{"compound": "Al₁₂MoCrTi₂", "space_group": "P4/mmm", "system": "uniaxial [100] strain of +2.25%", "method": "revPBE", "density of states within about 0.4 eV of the Fermi level [states/eV per atom]": 0.389, "spin polarisation near the Fermi level [%]": -4.78, "largest spin moment on one atom [μB]": 2.033}
{"compound": "SnGe₃", "space_group": "P4̄m2", "method": "optB88-vdW", "volume [Å³ per atom]": 27.3}
{"compound": "tetragonal zirconium trialuminide", "system": "7.5 GPa", "method": "GGA-PBEsol", "density of states within about 0.2 eV of the Fermi level [states/eV per atom]": 0.262}
{"compound": "MoW₂S₆", "system": "nanosheet, +4.8% uniaxial strain along the shortest lattice vector, other dimensions fixed", "method": "GGA-PBE", "hole mass (harmonic mean over directions) [m_e]": 1.823}
{"compound": "NbTa₄C₅", "space_group": "I4/mmm", "system": "[001]–[110] shear strain: +1.2%", "method": "PW91", "computed band gap [eV]": 0.00}
{"compound": "PbHgSe₂", "space_group": "P3m1", "method": "GGA-PBEsol", "energy of formation [eV per atom]": -0.22}
{"compound": "AgCuNiSn", "space_group": "F-43m", "method": "PET-OMat-S (machine-learned potential)", "volume [Å³ per atom]": 15.6}
{"compound": "BiAsS₂", "space_group": "P3m1", "method": "PBE+D3", "remark": "doubtful: it includes the strain energy of another functional's geometry", "energy of formation [eV per atom]": -0.18}
{"compound": "Sn₂ZnPb₂Te₅", "space_group": "P4mm", "method": "r²SCAN", "energy of formation [eV per atom]": -0.14}
{"compound": "MoWO₆", "space_group": "P4mm", "system": "6 GPa", "method": "PET-MAD-S 1.6 (machine-learned potential)", "volume [Å³ per atom]": 13.4}
{"compound": "PtRb₂Si₂", "space_group": "P3̄m1", "method": "GGA-PBE", "lowest optical phonon at the zone centre (negative if imaginary) [cm⁻¹]": 13.29}
{"compound": "In₂AlGa₃N₆", "space_group": "P31m", "system": "uniaxial [11̄00] strain of +1.5%", "method": "r²SCAN", "mean transverse strain [%]": -0.402}
{"compound": "Pd₂Si (dipalladium silicide)", "space_group": "Fm3̄m", "system": "biaxial ε_∥ = +1%, (001) plane", "method": "GGA-PBE", "remark": "without LO-TO splitting", "top optical phonon [cm⁻¹]": 307}
{"compound": "PbSrNa₂S₄", "space_group": "I4̄2m", "method": "PET-MAD-S 1.6 (machine-learned potential)", "energy of formation [eV per atom]": -1.21}
{"compound": "cubic BAs", "space_group": "F-43m", "method": "PET-OMat-S+D3(BJ) (machine-learned potential)", "volume [Å³ per atom]": 13.6, "experimental value": "volume 13.63 Å³/atom (diffraction)"}
{"compound": "Al₄GaSb₅", "space_group": "Imm2", "system": "uniaxial [010] strain of -1%", "method": "GGA-PBEsol", "longest distance from Al to its first shell of neighbours [Å]": 2.669, "mean transverse strain [%]": 0.257}